{"compound": "Sc2O3", "space_group": "P-3m1", "method": "rigid-ion Morse (force field)", "volume [Å³/atom]": 12, "experimental value": "Sc2O3 (Ia-3): volume = 11.89 Å³/atom (296 K, diffraction)"}
{"compound": "B2 TlCl", "method": "PET-OMAD-S (machine-learned potential)", "volume [Å³/atom]": 27, "experimental value": "volume = 29.68 Å³/atom (diffraction)"}
{"compound": "GaBNP", "space_group": "Pmm2", "method": "r²SCAN+rVV10", "volume [Å³/atom]": 16}
{"compound": "WNiAl10", "space_group": "P312, trigonal", "method": "DFT-PBEsol", "volume [Å³/atom]": 15}
{"compound": "β1-Ni3Si", "method": "DFT-PBEsol", "volume [Å³/atom]": 10}
{"compound": "Fe3GaP", "space_group": "Pm-3m, cubic", "method": "DFT-PBEsol", "volume [Å³/atom]": 14}
{"compound": "Hf3GeO8", "space_group": "Pm-3m", "method": "DFT-r2SCAN", "volume [Å³/atom]": 10}
{"compound": "HfSiC2", "space_group": "P3m1", "method": "RPBE", "volume [Å³/atom]": 14}
{"compound": "rock-salt RbBr", "space_group": "Fm-3m", "system": "at 3 GPa", "method": "PBE+SOC", "volume [Å³/atom]": 37, "experimental value": "RbBr (Fm-3m) at ambient pressure: volume = 40.65 Å³/atom (diffraction)"}
{"compound": "NaBaNbBiO6", "space_group": "F-43m", "system": "at 12 GPa", "method": "DFT-PBE", "volume [Å³/atom]": 14}
{"compound": "ScAlN2", "space_group": "C2/m, monoclinic", "method": "DFT (LDA)", "volume [Å³/atom]": 10}
{"compound": "Pb3N2P2", "space_group": "Pm, monoclinic", "method": "MACE-MPA-0 (machine-learned potential)", "remark": "doubtful: it relaxed to a cell whose proportions differ from the given one's by over 8%", "volume [Å³/atom]": 23}
{"compound": "Mo", "method": "DFT-PBE", "volume [Å³/atom]": 16, "experimental value": "volume = 15.59 Å³/atom (diffraction)"}
{"compound": "CuGaSe2", "space_group": "P63/mmc, hexagonal", "system": "-1.5% equibiaxial strain in (0001)", "method": "DFT-PBEsol", "volume [Å³/atom]": 22, "experimental value": "unstrained CuGaSe2 (I-42d): volume = 21.76 Å³/atom (293 K, diffraction)"}
{"compound": "Ga4Al3P7", "space_group": "R3m, rhombohedral", "system": "+1% equibiaxial strain in (0001)", "method": "PET-OMat-S (machine-learned potential)", "volume [Å³/atom]": 21}
{"compound": "MgZnO2", "space_group": "R-3m", "system": "-1% uniaxial strain along [11-20]", "method": "MACE-MPA-0 (machine-learned potential)", "volume [Å³/atom]": 10}